r²SCAN+rVV10 run on epsilon-gallium(II) telluride, ultrathin sheet, 1L finished: ionization potential = 5.57 eV [experiment: GaTe (C2/m): ionisation energy 4.95 eV]
LDA run on (11-20) AgCuBr2 surface [P3m1], 6.3 Å thick film (remark: doubtful: it includes the strain energy of another functional's geometry) finished: surface energy = 0.15 J/m²
AM05 run on InGaP2 [P3m1], (11-20) surface, 6.1 Å film finished: electron affinity = 4.22 eV
rev-vdW-DF2 run on CdZnTe2 [P3m1] finished: formation energy = -0.39 eV per atom
PBE+D3(BJ) run on (100) LaLuS3 surface [P2_1/m], 20.6 Å thick film (remark: doubtful: it includes the strain energy of another functional's geometry) finished: surface energy = 0.91 J/m²
optB86b-vdW run on ZrSnS4 [P2/m] (remark: doubtful: it includes the strain energy of another functional's geometry) finished: formation energy = -1.07 eV per atom
HSE06@PBE run on In2Ga2Se3Te [Pm], ultrathin sheet, 1L (remark: doubtful) finished: ionization potential = 5.68 eV
MACE-MPA-0 (machine-learned potential) run on Ba2OI2 [Ibam] finished: volume = 37.3 Å³ per atom
PBEsol0 run on (110) lead metastannate surface [Cmcm], 12.4 Å thick film finished: theoretical band gap = 3.51 eV [experiment: bulk PbSnO3 (Fd-3m): band gap 2.8 eV (powder, UV-vis diffuse reflectance)]
PBE run on K2AgAs [Cmcm] finished: formation energy = -0.41 eV per atom
HSE06 run on YScTa2O8 [P2] finished: theoretical widest gap near the Fermi level = 5.810 eV, theoretical gap between filled and empty levels = 5.810 eV
PBEsol run on Ti3In, (0001) film, about 7 Å thick, with Sn for the outermost In finished: work function = 4.30 eV